Simulation summary

[PET-OMat, Reuss's bound at 300 K, on a structure that the potential relaxed and DFT didn't] CsCl-type FeAl: bulk modulus B = 160 GPa; vs measured: bulk modulus = 138 GPa (298 K, isothermal)
[DFT (PBEsol)] Be (P6_3/mmc, hexagonal): bulk modulus B = 125 GPa; vs measured: bulk modulus = 109 GPa (298 K)
[rev-vdW-DF2] α-WB (I41/amd): bulk modulus B = 350 GPa; vs measured: bulk modulus = 381 GPa (powder, radial X-ray diffraction in a diamond anvil cell to 36 GPa)
[SCAN] Ti2AlN (P6_3/mmc, hexagonal): bulk modulus B = 168 GPa; vs measured: bulk modulus = 169 GPa (MAX phase)